Computed values

| Formula | Space group | Case | Functional | Result | observed |
|---|---|---|---|---|---|
| ramsdellite TiO2 | Pnma | - | HSE06 | calculated direct gap Eg,dir 4.208 eV | TiO2 (anatase, I41/amd): smallest direct gap = 3.5 eV |
| (100)-oriented SnSe surface | No. 87 | 11.4 Å film | mBEEF | electron affinity 3.8 eV | SnSe (orthorhombic (GeS-type, Pnma)): electron affinity = 4.03 eV ((100) face, photoemission plus optical absorption) |
| (110)-oriented SrAuBi surface | No. 216 | 10.0 Å film | BEEF-vdW | density of states N(E) averaged over approximately EF ± 0.2 eV 0.185 states/eV per atom | - |
| (001)-oriented YIrSn surface | No. 62 | 15.9 Å film | r2SCAN | work function φ 3.3 eV | - |